DFT results

vdW-DF2 run on anatase titanium dioxide finished: cell volume per atom = 12 Å³/atom [lab value: volume = 11.37 Å³/atom (298 K, diffraction)]
vdW-DF3-opt2 run on rock-salt MgS in Fm-3m finished: cell volume per atom = 18 Å³/atom [lab value: volume = 17.61 Å³/atom (diffraction)]
SCAN run on zirconium tin carbide MAX phase finished: cell volume per atom = 18 Å³/atom
PBE0 run on L21 Fe2MnSi finished: cell volume per atom = 13 Å³/atom [lab value: volume = 10.92 Å³/atom (diffraction)]